First-principles data

## Be₂RaP₂ [I4/mmm], (100) surface plane, d_slab = 11.3 Å
HISS results
computed minimum direct energy gap: 1.170 eV

## Fe4Co [Fmmm], (010) surface, 4.0 Å film
DFT-PBEsol results
remark: doubtful
DOS spin polarization near EF: -44.22 %

## Y3PSe2, (10-10) film, about 14 Å thick ({211} on the underlying cubic axes), with In for the outermost Y
HISS results
E_vac − EF: 4.13 eV

## InZnPtZr, film, in (110) orientation,, thickness ≈ 9 Å
DFT-r2SCAN results
computed band-gap energy: 0.00 eV

## SnIn₂Te [I4̄2d], neutral In_Sn center, simulation box of 32 atoms
DFT-r2SCAN results
mean outward relaxation of the nearest neighbours around the defect: -0.009 Å
maximum displacement of a host atom from its unrelaxed position: 0.045 Å

## NiCaN [P4₂/mmc], Co_Ni center, 1/8 substitution
DFT-PBEsol results
remark: doubtful
total spin magnetic moment of the cell: 0.699 μB

## double perovskite MoCoSr₂O₆ [I4/m]
DFT-r2SCAN results
magnetic moment: 0.30 μB/atom

## Pt8Al21 [I41/a]
r2SCAN+SOC results
N(E) within ~0.4 eV of EF: 0.193 states/eV per atom

## FePO₄ [C222₁]
SCAN results
remark: not the ground state
largest atomic spin magnetic moment: 4.110 μB
lab value: FePO4 (Pnma): ordered moment 4.15 μB (for Fe, at 2 K, by neutron diffraction, on a powder)

## Zr4Nb4Bi3Sb [Amm2]
DFT-r2SCAN results
mean interatomic distance between bismuth and its 9 nearest neighbouring atoms: 2.994 Å

## GaTi₂C MAX phase, Ge_C center, 1/8 substitution
DFT-PBEsol results
substitution energy: 3.94 eV

## NaLiV2Se4 [C2/m]
DFT-r2SCAN results
volume per atom: 18.0 A^3/atom

## Sc3GaN4 [Pmmm]
DFT-HSE06 results
computed maximum gap around the Fermi energy: 1.466 eV
computed highest occupied to lowest unoccupied eigenvalue gap: 1.466 eV

## Al₂InYN₄ [I4̄], neutral V_Y center, simulation box of 40 atoms
DFT-r2SCAN results
mean outward relaxation of the nearest neighbours around the defect: 0.139 Å
maximum displacement of a host atom from its unrelaxed position: 0.139 Å

## BaCo2Ga5 [Immm]
r2SCAN+rVV10 results
ΔHf: -0.30 eV/atom

## ZnNi₂Co [P4/mmm], (110) surface plane, d_slab = 5.3 Å
optPBE-vdW results
remark: doubtful: it includes the strain energy of another functional's geometry
surface energy: 1.96 J/m^2

## CuNiIrS4 [Imma]
DFT-PBEsol results
unit cell dimension a: 6.746 Å
b-axis length: 6.900 Å
c-axis length: 9.576 Å

## VNbHf₄Ge₄ [P4/m]
mBEEF results
volume per atom: 17.2 A^3/atom

## Ag₆MgCa [Pmm2]
DFT-HSE06 results
N(E) within ~0.4 eV of EF: 0.258 states/eV per atom

## CoCeGe [P4/nmm], (100) surface plane, d_slab = 4.1 Å
BEEF-vdW results
N(E) within ~0.2 eV of EF: 1.616 states/eV per atom
DOS spin polarization near EF: 62.41 %
largest atomic spin magnetic moment: 0.514 μB

## AuBaO₂ [P6₃/mmc], (112̄0) surface plane, d_slab = 6.3 Å
MACE-MPA-0 (machine-learned potential) results
surface energy: 0.41 J/m^2

## TiTa2B4 [Immm], Nb substituting for Ta, 1 in 10
AM05 results
N(E) within ~0.4 eV of EF: 0.193 states/eV per atom

## PtAg2Cu3 [R3m]
DFT-r2SCAN results
ΔHf: 0.05 eV/atom

## Ca6Cu2PdAu3 [Cmmm]
SevenNet-0 (machine-learned potential) results
VRH shear modulus G: 18.05 GPa
modulus of elasticity (Hill average): 48.00 GPa
highest Γ-point phonon frequency of the simulation cell: 194.3 cm⁻¹
formation energy referenced to the P4/mmm phases of Ca₂PdAu and Ca₂CuAu: -4.249 meV atom⁻¹
Poisson's ratio νH in the Hill approximation: 0.330
isotropic aggregate VP: 3.353 km s⁻¹